First-principles data

LuN2Y (P-3m1), at 16 GPa; GGA-PBEsol; reflectivity at 589 nm 29.31 %; optical constant n at 589 nm 2.799; optical constant n at 193 nm 2.432; optical extinction coefficient at a wavelength of 193 nm 1.082
AuBa4Li3Pd4Zn4 (R3m); GGA-PBEsol (remark: without LO-TO splitting); ω_max(Γ) 357 cm⁻¹
Cd2La5Sn (I4/mcm); WC; N(E) within ~0.4 eV of EF 1.358 states/eV per atom
CoPTe (P213); PBEsol+DMFT; largest lasting magnetic moment of any d shell in the paramagnetic regime 0.000 μ_B; maximum short-time (τ = 0) d-shell moment 1.329 μ_B
theta-aluminium oxide, +3.6% uniaxial strain along [100]; WC; computed band gap Eg 4.52 eV; vs lab value: unstrained Al2O3 (θ, C2/m): band gap 7.4 eV
hexabromodisilane (R-3); HSE06+D3; bulk modulus 4 GPa
F6Mn2Pb (P-31m), spins alternating (11-20) planes; PBEsol0; total magnetic moment per atom 0.00 μB per atom
SrLu2HfO6 (R-3), +2% biaxial strain in the (0001) plane; GGA-PBEsol (remark: doubtful); directionally averaged hole effective mass (harmonic mean) 1.568 m_e
MgN2Ti (I41/amd); GGA-PBEsol; reflectivity at 589 nm 45.77 %; optical constant n at 589 nm 4.068; optical extinction coefficient at a wavelength of 589 nm 2.079; optical constant n at 193 nm 1.942; optical extinction coefficient at a wavelength of 193 nm 1.673; softest optical mode frequency at q = 0 (negative if unstable) -120.9 cm⁻¹
Be2SSe4Zn3 (I-4m2); GGA-PBEsol; electron effective mass 0.18 m_e
AgCu2Ir3 (P3m1), -0.5% biaxial strain in the (10-10) plane; MACE-MPA-0 (machine-learned potential); E_strain 0.780 meV atom⁻¹; average of the two in-plane principal stresses (tension taken as positive) -1.778 GPa
PtSe4Ta (P2/m), at 2 GPa; DFT-LDA; computed band gap Eg 0.00 eV
CaMgSc8Cd2Zn4 (P2/m); r²SCAN; average distance from the Ca site to its 8 nearest neighbors 3.156 Å
AlIn (Pmma); GGA-PBEsol; cell length a 5.076 Å; lattice constant b 3.129 Å; length of lattice vector c 5.362 Å; crystal density 5.528 g/cc; mean NN distance 3.023 Å
SSe3V2 (Pmn21), +1.5% biaxial strain in the (001) plane; rev-vdW-DF2 (remark: doubtful: the average over energy may be far from the value at the Fermi level itself, and can even change the other way); N(E) within ~0.4 eV of EF 0.652 states/eV per atom
CH6N3O4Re (P-1); rVV10; average volume per atom 10.2 Å^3/atom; vs lab value: volume 10.30 Å³/atom (100 K, diffraction)